Calculated properties

* In2GaAl2P5 in Cm: PBEsol computed minimum direct band gap 1.608 eV
* KNbO3 in R-3, no. 148: r2SCAN computed energy gap 4.34 eV
* C in R-3, no. 148: PET-OMat-S (machine-learned potential) Voigt–Reuss–Hill shear modulus 471.6 GPa, Young's modulus E in the Hill approximation 978.0 GPa, elastic stiffness coefficient c11 1058 GPa, elastic stiffness coefficient c12 24.53 GPa, elastic stiffness coefficient c13 43.75 GPa, elastic stiffness coefficient c33 842.3 GPa [experiment: C (diamond, Fd-3m): shear modulus = 533.4 GPa, Young's modulus = 1140 GPa (indenter)]
* In4Sb3Bi in Pmm2, no. 25, [010], [001] shear strain component = +3%: PBEsol energy relative to the unstrained structure 2.319 meV/atom, σ_shear 0.720 GPa
* La2TiGaO6 in P4/mmm, no. 123: MACE-MPA-0 (machine-learned potential) (remark: without LO-TO splitting) highest Γ-point phonon frequency 627 cm⁻¹
* zinc-blende CuCl, +1% strain applied along the [001] axis: PBE+D4 energy relative to the unstrained structure 0.094 meV/atom, longitudinal stress in uniaxial tension (+) or compression (−) 0.123 GPa
* MgAl2HfO6 in P4/mmm: HSEsol computed minimum direct band gap 4.564 eV
* LiInO2 in I41/amd, -1.2% biaxial strain in the (001) plane: PBE lowest zone-center optical phonon frequency (negative if imaginary) 123.3 cm⁻¹, ε∞ (isotropic average) 4.350, mean long-wavelength refractive index 2.086, birefringence Δn (ne − no) 0.008
* Sr2AlNbO6 in P4/mmm, no. 123, ε = +1.5% along [100], all other strain components zero: PBE hole conductivity effective mass (directional harmonic mean) 1.259 m₀, energy relative to the unstrained structure 2.843 meV/atom, longitudinal stress in uniaxial tension (+) or compression (−) 4.697 GPa
* PbZrO3 in Amm2, no. 38, +2% strain applied along the [010] axis: r2SCAN hole conductivity effective mass (directional harmonic mean) 0.607 m₀, energy relative to the unstrained structure 3.283 meV/atom, longitudinal stress in uniaxial tension (+) or compression (−) 3.754 GPa
* AlBN2 in P3m1, no. 156, +1.5% isotropic strain within the (0001) plane: PET-OMat-S (machine-learned potential) atomic volume 8.5 Å^3/atom
* Li3Ge in Fm-3m: PBE elastic stiffness coefficient c44 42.96 GPa, Poisson's ratio νH in the Hill approximation 0.213
* NaCl: PET-MAD-S 1.6 (machine-learned potential) atomic volume 22.0 Å^3/atom [experiment: volume = 22.43 Å³/atom (diffraction)]
* LaLuO3 in P-3m1, no. 164: PBE unit cell dimension a 3.773 Å, c-axis lattice parameter 11.83 Å, density 8.238 g/cm³, average nearest-neighbor distance 2.325 Å
* Mo3ReTe8 in Pmm2, no. 25: r2SCAN+rVV10 N(E) within ~0.4 eV of EF 0.219 states/eV per atom
* ordered Sn0.875Si0.125 in P3m1, no. 156, under biaxial strain of +1.5% in the (0001) plane, other dimensions fixed: SCAN energy relative to the unstrained structure 4.932 meV/atom, average in-plane normal stress (+ tensile, − compressive) 1.544 GPa